Computed values

- K₂MnH₆ (space group #225): DFT-HSE06 mean electron mass 0.67 electron masses
- Y₂Pd₄ZnSi₃ (space group #115), neutral Y self-interstitial (Yᵢ), 30-atom cell, from the pure elements: PET-OMat-S (machine-learned potential) defect formation energy 2.97 eV
- CuAg₃Ga₂Al₂Te₈ (space group #5): GAM (remark: doubtful: it includes the strain energy of another functional's geometry) energy of formation -0.08 eV per atom
- CoRuPt2Ni6Al6 (space group Imm2): DFT-r2SCAN energy of formation -0.52 eV per atom
- MgPt₂Si₂ (space group #12), (010) surface, 13.7 Å film: r2SCAN+SOC (remark: doubtful: it includes the strain energy of another functional's geometry) surface energy 2.10 J/m²
- A15 Nb₃Ge, K atom occupying a Nb lattice site (KNb), 1 in 24: DFT-r2SCAN substitution energy 4.58 eV
- ordered K₀.₅Na₀.₅HgBr₃ (space group #148), (112̄0) surface, 10.7 Å film: DFT-r2SCAN ionization potential 7.12 eV
- Heusler TiPd2Sn (space group Fm-3m), Co substituting for Pd, 1 in 16: r2SCAN+rVV10 density of states within about 0.4 eV of the Fermi level 0.555 states/eV per atom
- Ca₄Ir (space group #221), Au atom occupying an Ir lattice site (AuIr), 1 in 8: DFT-r2SCAN density of states within about 0.4 eV of the Fermi level 0.615 states/eV per atom
- ordered Ga₀.₆Al₀.₄As₀.₆Sb₀.₄ (space group #5), Se atom occupying an As lattice site (SeAs) (next to 4 Al), 1 in 9: MS0 (remark: doubtful: it includes the strain energy of another functional's geometry) substitution energy 0.52 eV
- stannite Cu₂HgGeS₄ (space group #121), Pb atom occupying a Cu lattice site (PbCu), 1 in 8: r2SCAN+rVV10+SOC (remark: doubtful: it includes the strain energy of another functional's geometry) substitution energy 2.03 eV
- ZrSe₂ (space group #166): HSE06+D3 calculated band gap 0.94 eV [experiment: ZrSe2 (P-3m1): band gap 1.18 eV]